DFT results

BLYP gives a Rb2SrSnTe4(001) slab in I-42m (thickness t = 19.9 Å) (remark: doubtful: it includes the strain energy of another functional's geometry) a specific surface energy of 0.31 J/m2. r2SCAN predicts that Nb5Te4 in I4/m has an electronic DOS in a window of about ±0.4 eV centered on the Fermi energy of 0.610 states/eV per atom. r2SCAN+SOC gives a neutral Au-on-Zr antisite defect (14-fold site) in Zr3AuC in Cmcm (30-atom supercell) an electronic DOS in a window of about ±0.4 eV centered on the Fermi energy of 0.638 states/eV per atom. PBEsol predicts that the (001) surface of Ca2GeS4 in Fddd (3.8 Å film) has an electron affinity of 3.71 eV. r2SCAN gives a neutral missing Mn atom in MnSe2O5 in C2/c (supercell size: 32 atoms, reference: pure elements) (remark: doubtful: two programs disagree under PBEsol) an E_form of 4.20 eV. PBEsol gives an In4GaAsSb4(11-20) slab in R3m (thickness t = 9.0 Å) a calculated direct gap E_g,dir of 0.766 eV. optB88-vdW predicts that a neutral missing Y atom (5-fold site) in yttrium monocarbide (YC) in C2/m (24-atom supercell, C-rich conditions) (remark: doubtful: it includes the strain energy of another functional's geometry) has an E_form of 2.90 eV. rev-vdW-DF2 predicts that substitutional Br on the S site (3-fold site) in Sb2STe2 in Cm (1 of 6 replaced) (remark: doubtful) has a total magnetic moment per cell of 0.309 Bohr magnetons and a maximum spin magnetic moment on a single atom of 0.024 Bohr magnetons. TM predicts that a CrFeSi(110) slab in F-43m (thickness t = 13.1 Å) has a specific surface energy of 3.23 J/m2. r2SCAN predicts that the (11-20) surface of ZrTiNi2Ge2 in R3m (4.0 Å film) has an electron affinity of 3.76 eV. HSE06 gives an Ag3Al(001) slab in C2/c (thickness t = 11.7 Å) a work function of 4.58 eV. r2SCAN gives substitutional Sn on the Bi site (8-fold site) in CaCuBi2 in P4/nmm (1 of 16 replaced) an electronic DOS in a window of about ±0.4 eV centered on the Fermi energy of 0.433 states/eV per atom. r2SCAN gives a C54 titanium digermanide(010) slab in Fddd (thickness t = 6.4 Å) a nearest-neighbor distance averaged over all atoms of 2.598 angstrom, a geometric slab thickness excluding atomic radii of 5.455 angstrom and a separation of the closest pair of atoms of 2.534 angstrom. rVV10 gives MoVS2Se2 in P-6m2 a lattice constant a of 3.290 angstrom and a c of 12.50 angstrom. vdW-DF-cx predicts that a sheet of ScPoBr in Pmmn (1 ML) has a valence band maximum below the vacuum level of 4.76 eV. HISS predicts that the (11-20) surface of Pd2Cu7 in P-31m (6.8 Å film) has a calculated electronic band gap of 0.00 eV. HSE06 predicts that the (110) surface of La3CuO6 in P2/m (12.6 Å film) has a nearest-neighbor distance averaged over all atoms of 2.076 angstrom, a geometric slab thickness excluding atomic radii of 11.27 angstrom and a separation of the closest pair of atoms of 1.820 angstrom. r2SCAN gives ordered PbSe0.25Te0.75 in Pm a calculated largest energy gap near the Fermi level of 0.508 eV and a calculated HOMO-LUMO gap of 0.508 eV. r2SCAN predicts that substitutional Ga on the Cd site (site 2 of 5) in Cd5ZnS3Te3 in Cm (1 of 15 replaced) (remark: doubtful) has an energy of substitution of 1.23 eV. TASK gives a neutral O vacancy (2-fold site) in Ba3MnGe2O8 in P-3m1 (28-atom cell) a calculated largest energy gap near the Fermi level of 3.413 eV and a calculated HOMO-LUMO gap of 3.413 eV. HSE06 gives an AgCuAl2S4(100) slab in I-42m (thickness t = 10.6 Å) a calculated electronic band gap of 1.78 eV. HSE06 gives TiIr2Ga in I4/mmm an electronic DOS in a window of about ±0.4 eV centered on the Fermi energy of 0.196 states/eV per atom, a shear modulus (VRH average) of 130.5 GPa, a polycrystalline Young's modulus (Hill) of 335.6 GPa, a ν_H of 0.285, a polycrystalline longitudinal elastic wave velocity v_l of 5.443 km s⁻¹ and a polycrystalline transverse sound velocity of 2.982 km s⁻¹. LDA predicts that a Ti3MoPt(001) slab in Cmcm (thickness t = 8.8 Å) has an electronic DOS in a window of about ±0.2 eV centered on the Fermi energy of 0.823 states/eV per atom. mBEEF predicts that a KAgF6(11-20) slab in R-3m (thickness t = 3.8 Å) has a valence band maximum below the vacuum level of 10.18 eV. r2SCAN gives Mn substituting for W in NbWIr6 in P-6m2 (1 in 6) an electronic DOS in a window of about ±0.4 eV centered on the Fermi energy of 0.444 states/eV per atom, a spin polarization around the Fermi energy of 10.84 %, a total magnetic moment per cell of 4.252 Bohr magnetons and a maximum spin magnetic moment on a single atom of 3.955 Bohr magnetons. PBEsol predicts that a neutral W-on-Pd antisite defect in WPd12 in Im-3 (26-atom supercell, W-rich conditions) has an E_form of 0.09 eV. r2SCAN+rVV10 gives substitutional Ir on the Pb site in β-plumbous oxide (1 of 16 replaced) a lattice constant a of 5.919 angstrom, a b of 5.606 angstrom, a c of 4.641 angstrom, a mean dopant–neighbour distance over the 4 closest atoms of 2.036 angstrom and a volume change per atom of 0.073 %. r2SCAN predicts that a neutral missing Zr atom in ZrCuSiP in P4/nmm (supercell size: 32 atoms, reference: pure elements) has an E_form of 4.98 eV. PBEsol gives platinum monoboride (PtB) in Fmmm a V/N of 13.6 Å3/atom. Experiment gives PtB (P63/mmc) a volume of 9.91 Å³/atom (diffraction). r2SCAN+SOC gives a ScZr7(100) slab in Immm (thickness t = 7.8 Å) an electronic DOS in a window of about ±0.2 eV centered on the Fermi energy of 1.166 states/eV per atom. MS1 gives substitutional In on the Mg site in Mg4LaY in F-43m (1 of 32 replaced) an energy of substitution of -1.03 eV. optB88-vdW gives a CaPt2Ga2(100) slab in I4/mmm (thickness t = 4.1 Å) a work function of 3.80 eV.